According to PET-OMat-S (machine-learned potential), VHfSi4 [#6] has an atomic volume of 15 Å³/atom.
At the MACE-MPA-0 (machine-learned potential) level, Ta2AgLiO6 [#155] shows an atomic volume of 12 Å³/atom.
At the DFT (PBE) level, ZnCuNiTi [#99] shows an atomic volume of 14 Å³/atom.
According to DFT (PBEsol), RuCo3Si8 [#221] has an atomic volume of 13 Å³/atom.
At the SevenNet-l3i5 (machine-learned potential) level, alpha-CdSO4 shows an atomic volume of 13 Å³/atom. Measurements on it find a volume of 12.12 Å³/atom (diffraction).
According to DFT (PBEsol), Hf5SiN8 [#166] has an atomic volume of 12 Å³/atom.
At the DFT (PBE) level, AlIn5AsNSb4 [#6] shows an atomic volume of 30 Å³/atom.
According to DFT-LDA, B4As3N [#215] has an atomic volume of 11 Å³/atom.